Simulation summary

L12 Pt3Sn (space group Pm-3m) / optB88-vdW / volume: 16.8 Å³/atom; vs experiment: volume 16.00 Å³/atom (diffraction)
CaZn2 (space group Fd-3m) / hybrid DFT (HSE06) / volume: 20.7 Å³/atom
In3GaAl2N6 (space group P3m1), +2.4% biaxial strain in the (0001) plane / DFT (r2SCAN) / volume: 13.5 Å³/atom
La3SnP4 (space group Pm-3m) / DFT (PBEsol) / volume: 25.9 Å³/atom
beta-W-type Nb3In / AM05 / volume: 18.1 Å³/atom; vs experiment: volume 18.64 Å³/atom (diffraction)
TaVB4 (space group Immm) / hybrid DFT (HSE06) / volume: 8.4 Å³/atom
trigonal PbSiTeO6 (space group P312) / SevenNet-0 (machine-learned potential) / volume: 13.5 Å³/atom
triclinic MgGaAlSeS2Te (space group P1), (001) biaxial strain, ε = -0.8% / DFT (PBEsol) / volume: 24.8 Å³/atom
orthorhombic GaAlB2Sb4 (space group Pmm2) / DFT (PBEsol) / volume: 23.0 Å³/atom
orthorhombic V6Mo3ZnW2 (space group Immm) / MACE-MPA-0 (machine-learned potential) / volume: 14.4 Å³/atom
Cs2MgPbSe4 (space group I-42m) / LDA+SOC / volume: 30.7 Å³/atom
hexagonal ZrCuAl (space group P-6m2) / DFT (PBEsol) / volume: 16.5 Å³/atom
rhombohedral Cu2TeBr6 (space group R-3), -2.4% axial strain in the [1-100] direction / rVV10 / volume: 28.3 Å³/atom
orthorhombic LaMoN3 (space group Pmc21) / r2SCAN+SOC / volume: 13.7 Å³/atom
rhombohedral LaAuCu2 (space group R3m) / DFT (r2SCAN) / volume: 20.2 Å³/atom
tetragonal ScPtPd2 (space group P4/mmm), at 10 GPa / DFT (PBEsol) / volume: 14.6 Å³/atom
tetragonal MgAg2GeO4 (space group I-4) / HISS / volume: 13.7 Å³/atom
orthorhombic SrCaPt2Al (space group Imm2) / PET-MAD-S 1.6 (machine-learned potential) / volume: 22.6 Å³/atom
WTiN (space group P2/m) / r2SCAN+SOC / volume: 12.1 Å³/atom
orthorhombic LaRu2Ge2N (space group Fmmm) / DFT (PBEsol) / volume: 17.1 Å³/atom
BeZn3SeTe3 (space group Amm2) / mBEEF / volume: 25.8 Å³/atom
orthorhombic PbSn3SeS3 (space group Amm2) / PET-OMat-S (machine-learned potential) / volume: 26.5 Å³/atom
tetragonal Pb3In2O5Se (space group P4/mmm) / DFT (LDA) / volume: 16.4 Å³/atom
orthorhombic HfTiGe2O8 (space group Cmmm) / DFT (r2SCAN) / volume: 10.4 Å³/atom